Computed values

We ran GGA-PBEsol on Zn2Al3 (P-1, triclinic) and found that its mean atomic volume is 15.6 Å3/atom. When ZrSnGeSiO8 (P-1, triclinic) is calculated with r²SCAN, the mean atomic volume is 10.4 Å3/atom. We ran GGA-PBEsol on PdSeS (P2_1/c, monoclinic) and found that its mean atomic volume is 19.7 Å3/atom. When Li4H4SeSO10 (P1) is calculated with MACE-MPA-0 (machine-learned potential), the mean atomic volume is 11.6 Å3/atom. We ran GFN1-xTB (tight binding) on AlIn2Ga3P6 (Cm, monoclinic) and found that its mean atomic volume is 23.2 Å3/atom. We ran WC on Si7Ge (P-43m, cubic) and found that its mean atomic volume is 20.7 Å3/atom. Experiment gives AlSb (F-43m) a volume of 28.86 Å³/atom (diffraction). When B3 AlSb is calculated with SevenNet-0 (machine-learned potential), the mean atomic volume is 30.2 Å3/atom. We ran r²SCAN on In2GaSb3 (Imm2, orthorhombic) and found that its mean atomic volume is 33.0 Å3/atom. When W14TaMo (I-42m, tetragonal) is calculated with GGA-PBE, the mean atomic volume is 16.5 Å3/atom. When In2Al2AsPBi2 (Cmm2, orthorhombic) is calculated with GGA-PBEsol, the mean atomic volume is 29.0 Å3/atom. We ran GGA-PBEsol on MgGeN2 (P3m1, trigonal) and found that its mean atomic volume is 12.0 Å3/atom. We ran LAK on CsRbPtI6 (F-43m, cubic) and found that its mean atomic volume is 42.5 Å3/atom. We ran Stillinger-Weber (force field) on Hg4SeS3 (Pmm2) and found that its mean atomic volume is 25.8 Å3/atom. When ScInO3 (R3c, rhombohedral) is calculated with MACE-MPA-0 (machine-learned potential), the mean atomic volume is 12.6 Å3/atom. When NaLaO2 (I4_1/amd, tetragonal) is calculated with MACE-MPA-0 (machine-learned potential), the mean atomic volume is 16.6 Å3/atom. We ran GGA-PBEsol on half-Heusler ScPdSb (F-43m) and found that its mean atomic volume is 20.8 Å3/atom. When Ge3C (P6_3mc, hexagonal) is calculated with GGA-PBEsol, the mean atomic volume is 17.1 Å3/atom. We ran r²SCAN on Nb2TaCN2 (I4mm) and found that its mean atomic volume is 11.0 Å3/atom. When InGa3N4 (Cm, monoclinic) is calculated with GFN1-xTB (tight binding), the mean atomic volume is 13.9 Å3/atom. When KNaAg4S3 (Cm, monoclinic) is calculated with PET-OMAD-S (machine-learned potential), the mean atomic volume is 20.9 Å3/atom. Experimentally, ScPO4 (I41/amd) has a volume of 10.50 Å³/atom (diffraction). When xenotime-type ScPO4 is calculated with SevenNet-0+D3(BJ) (machine-learned potential), the mean atomic volume is 10.5 Å3/atom. Experiment gives InTe (Fm-3m) a volume of 29.22 Å³/atom (diffraction). We ran MACE-MPA-0 (machine-learned potential) on InTe (Pnnm) and found that its mean atomic volume is 33.9 Å3/atom. We ran PET-MAD-S 1.6 (machine-learned potential) on In3Ga2P3As2 (Imm2) and found that its mean atomic volume is 24.5 Å3/atom. As measured, CuCl2 (C2/m) has a volume of 21.92 Å³/atom (diffraction). We ran PBE+D3(BJ) on tolbachite (CuCl2) (C2/m) (remark: doubtful: a missing or small moment may come from starting with too little spin, or none) and found that its mean atomic volume is 21.0 Å3/atom. We ran GGA-PBE on TiNi2AuZn2 (P4mm, tetragonal) and found that its mean atomic volume is 13.9 Å3/atom. When W2MoGeSi5 (Cm) is calculated with GGA-PBE, the mean atomic volume is 13.9 Å3/atom. We ran PET-OMAD-S (machine-learned potential) on ScInAlN3 (Imm2, orthorhombic) and found that its mean atomic volume is 10.7 Å3/atom. We ran SevenNet-0 (machine-learned potential) on Ba2HfSi2O8 (P4bm) and found that its mean atomic volume is 15.8 Å3/atom. We ran GGA-PBEsol on Ni4GeSi (Pmn2_1, orthorhombic) and found that its mean atomic volume is 11.1 Å3/atom. Experimentally, CuGaSe2 (I-42d) has a volume of 21.76 Å³/atom (293 K, diffraction). We ran GGA-PBEsol on chalcopyrite CuGaSe2 (I-42d, tetragonal) and found that its mean atomic volume is 21.5 Å3/atom. When γ-Ge3N4 is calculated with r²SCAN, the mean atomic volume is 10.0 Å3/atom. We ran rVV10 on B2CTe (R3m, rhombohedral) and found that its mean atomic volume is 13.1 Å3/atom.